Computed values

HSE06 hybrid DFT gives the (11-20) surface of RbCrSe2 (R3m, rhombohedral) (5.7 Å thick) (remark: doubtful: the cell's symmetry or starting geometry may have kept it from a lower structure) a largest local spin magnetic moment μ_spin of 3.329 μB.
GGA-PBEsol gives Ir5Co (P-62m, hexagonal) (remark: not the ground state) a vt (polycrystal) of 2.628 km/s and an elastic-constant Debye temperature TD of 367.5 K.
HSE06 hybrid DFT predicts that AuAgSn2 (P21/m, monoclinic) has an electronic density of states near the Fermi level (within about 0.2 eV) of 0.368 states/eV per atom.
v2-sregTM predicts that the (100) surface of Ca2Cu3O5 (Cmmm, orthorhombic) (7.7 Å thick) has an electronic density of states near the Fermi level (within about 0.2 eV) of 0.593 states/eV per atom.
r²SCAN+rVV10 gives Nb at the Mg position (NbMg) in MgSiO3 post-perovskite (substituted fraction x = 1/12) a total spin moment per cell of 1 μB and a largest local spin magnetic moment μ_spin of 0.512 μB.
r2SCAN meta-GGA gives S at the O position (SO) (site 2 of 3) in Sr2Sn3O8 (C2/m, monoclinic) (substituted fraction x = 1/16) a lattice parameter a of 12.21 Å, a unit-cell edge length b of 6.539 Å, a c-axis length of 5.417 Å, a mean dopant–neighbour distance over the 2 closest atoms of 2.467 Å and a relative change in mean atomic volume of 2.864 %.
SevenNet-l3i5 (machine-learned potential) predicts that LaNb2O6 (C2/m, monoclinic) has an arithmetic mean of the Voigt and Reuss shear moduli of 45.22 GPa, an E_VRH of 120.7 GPa, a Voigt-Reuss-Hill Poisson ratio ν_VRH of 0.334, a polycrystalline longitudinal elastic wave velocity vl of 5.867 km/s, a vt (polycrystal) of 2.928 km/s and an elastic-constant Debye temperature TD of 399.1 K.
r²SCAN+SOC predicts that Pd at the Zr position (PdZr) in t-ZrO2 (substituted fraction x = 1/16) (remark: doubtful: it includes the strain energy of another functional's geometry) has a substitutional energy of 10.92 eV.
GGA-PBEsol gives a neutral In vacancy (VIn) in Sr5Ag2In (Fmmm, orthorhombic) (32 atoms per supercell, pure elements as reference) a formation energy E_f of 1.52 eV.
v2-sregTM predicts that PdNiGe (P4/nmm) has an electronic density of states near the Fermi level (within about 0.4 eV) of 0.224 states/eV per atom.
GGA-PBEsol predicts that Mg2Cd2HgSSe4 (Pm) has a formation energy of -0.76 eV per atom.
PET-OMat-S (machine-learned potential) gives KAuO2 (Cmcm, orthorhombic) a V/N of 20.6 Å³/atom. Measurements on KAuO2 (Pmmm) find a volume of 15.75 Å³/atom (diffraction).
SCAN+rVV10 predicts that the (100) surface of SrMg2PtSi (I4mm, tetragonal) (11.0 Å thick) (remark: doubtful: it includes the strain energy of another functional's geometry) has a surface energy per unit area of 1.24 J m⁻².
optB86b-vdW gives the (110) surface of IrRhZnSi (F-43m, cubic) (10.4 Å thick) a WF of 5.20 eV.
r2SCAN meta-GGA gives YSc2Ag3S6 (P31m, trigonal) an electron effective mass m* of 0.81 m0.
HSE12+SOC gives the (110) surface of Hf2Zn2Ga (Cmmm, orthorhombic) (12.0 Å thick) a calculated energy band gap of 0.00 eV.